Compound & Space group & System & observed & Theory & Remark & Result \\
\hline
CuPt-ordered InP₀.₅As₀.₅ & - & - & - & r²SCAN & - & lattice parameter a 4.246 Å; c 20.82 Å; calculated density 5.143 g/cm3; mean nearest-neighbour (NN) spacing 2.580 Å \\
hexagonal NaBr & P6₃/mmc, No. 194 & started as wurtzite & NaBr (B1, Fm-3m): formation enthalpy = -359.8 kJ/mol (298 K) & PET-MAD-S 1.6 (machine-learned potential) & - & ΔE_f -1.84 eV per atom \\
trigonal TaSi₅C₆ & P3m1, No. 156 & - & - & LDA & - & electronic density of states near the Fermi level (within about 0.4 eV) 0.220 states/eV per atom \\
β-Zr & Im-3m & - & - & PBE & - & electronic density of states near the Fermi level (within about 0.2 eV) 1.827 states/eV per atom; average Fermi velocity 4.009 10⁵ m/s \\
Hf3N2O3 & Cmcm & +2.25% uniaxial strain along [001] & - & r²SCAN & - & lattice parameter a 3.991 Å; b-axis lattice constant 10.44 Å; c 10.72 Å; calculated density 9.095 g/cm3; mean nearest-neighbour (NN) spacing 2.076 Å; distance from oxygen to the closest atom in its first coordination shell 2.055 Å \\
cubic AlCu₂Ag & F4̄3m, No. 216 & on the lattice of AgCu2Sn & - & PBEsol & - & electronic density of states near the Fermi level (within about 0.2 eV) 0.291 states/eV per atom; average Fermi velocity 11.97 10⁵ m/s \\
PbI₂ & - & ultrathin sheet, +2% biaxial strain in its plane & - & PBEsol & - & electron affinity 4.04 eV \\
monoclinic HfSSe & C2/m, No. 12 & at 4.5 GPa & - & HSE06 & doubtful: the step to a band edge, which was taken from another method's bands, may not hold here & calculated direct gap E_g,dir 0.492 eV \\
tetragonal NbHfN₂ & P4/mmm, No. 123 & - & - & PBEsol & - & mean atomic volume 10.9 A^3/atom \\
cubic MgF₂ & Pa3̄, No. 205 & at 20 GPa & MgF2 (P42/mnm) at ambient pressure: band gap = 12.0 eV & r²SCAN & - & calculated VBM–CBM gap 9.11 eV \\
rhombohedral PtNi & R3̄m, No. 166 & - & Ni0.5Pt0.5 (alloy, Fm-3m): ordered moment = 0.28 μB (for Ni, magnetic diffuse neutron scattering) & PBEsol & - & electronic density of states near the Fermi level (within about 0.2 eV) 1.497 states/eV per atom; average Fermi velocity 3.290 10⁵ m/s; spin polarization near the Fermi level -62.66 %; maximum local spin moment 0.756 μ_B \\
BiSbSe2 & P3m1 & - & - & PBE+D3(BJ) & - & ΔE_f -0.27 eV per atom \\